vdW-DF-C09 predicts that FeCo₇ intermetallic (space group No. 123) (uniaxial strain ∥ [100]: -1.5%, transverse dimensions constant) has a net magnetization of 1.68 Bohr magnetons per atom.
PBE predicts that the titanium vanadium oxide TiVO₄ (space group No. 113) (biaxial ε∥ = +0.5%, (001) plane) has a net magnetization of 0.17 Bohr magnetons per atom.
LDA gives WVS₂Se₂ (space group No. 156) (biaxial ε∥ = +1.2%, (0001) plane) a net magnetization of 0.07 Bohr magnetons per atom.
vdW-DF-C09 predicts that FeCoPtNi intermetallic (space group No. 25) ([010] axis strained uniaxially by -0.8%) has a net magnetization of 1.36 Bohr magnetons per atom. When unstrained Fe0.25Co0.25Ni0.25Pt0.25 (alloy, Fm-3m) is measured, the saturation moment per atom is 1.464 μB (magnetization isotherm at 50 K).
r²SCAN+rVV10 predicts that VWN₂Se₂ (space group No. 123) (biaxial ε∥ = -3%, (001) plane) has a net magnetization of 0.28 Bohr magnetons per atom.
PBEsol predicts that the cobalt germanide Co₃Ge₂ (space group No. 187) (uniaxial strain ∥ [0001]: +1.5%, transverse dimensions constant) has a net magnetization of 0.40 Bohr magnetons per atom.
r2SCAN gives the strontium niobium nickel oxide SrNbNi₄O₈ (space group No. 83) a net magnetization of 0.34 Bohr magnetons per atom.
MS2 gives L11 CoPt a net magnetization of 1.06 Bohr magnetons per atom. When CoPt (L1_0, P4/mmm) is measured, the saturation moment per atom is 0.95 μB (sample only partially ordered, neutron diffraction).
PBE+U predicts that the europium iron phosphide EuFe₄P₂ (space group No. 136) has a net magnetization of 0.23 Bohr magnetons per atom.
PBE predicts that Sr2SbVO6 (space group Pm) (-2% uniaxial strain along [100]) (remark: doubtful: the k-mesh, or the interpolation on it, may be too coarse) has a net magnetization of 0.07 Bohr magnetons per atom.
PBEsol gives FePtNi2 (space group R-3m) (+0.5% uniaxial strain along [0001]) a net magnetization of 1.05 Bohr magnetons per atom.
LDA predicts that Mn3AlC (space group Pm-3m) (spins alternating (111) planes) has a net magnetization of 0.00 Bohr magnetons per atom. Experimentally, Mn3AlC (cubic perovskite, Pm-3m) has a saturation moment per atom of 0.75 μB.